Within DFT (PBE), löllingite (iron diarsenide) is found to have a volume of 15 Å³/atom. Experiment gives FeAs2 (Pnnm) a volume of 15.19 Å³/atom (diffraction).
hexagonal lanthanum(III) bromide was studied in r2SCAN meta-GGA, where its volume equals 32 Å³/atom. In experiments on it, the volume is 30.98 Å³/atom (diffraction).
Within MACE-MPA-0 (machine-learned potential), PdIn [Pm-3m] is found to have a volume of 18 Å³/atom.
cubic zirconium oxide was studied in vdW-DF-cx, where its volume equals 11 Å³/atom. Measurements on it find a volume of 10.99 Å³/atom (diffraction).
ideal β-cristobalite silicon dioxide was studied in r2SCAN+D3(BJ), where its volume equals 17 Å³/atom. Measurements on it find a volume of 15.04 Å³/atom (diffraction).
Within DFT (PBE), GeSi₂ [P3m1, trigonal] is found to have a volume of 21 Å³/atom.
Within MACE-MPA-0 (machine-learned potential), Al₂Ni₃Mn [I4/mmm, tetragonal] (I4/mmm ordered phase, 67% dissimilar pairs) is found to have a volume of 12 Å³/atom.
TaLi₂OF₅ [P3₁, trigonal] was studied in SevenNet-l3i5+D3(BJ) (machine-learned potential), where its volume equals 11 Å³/atom.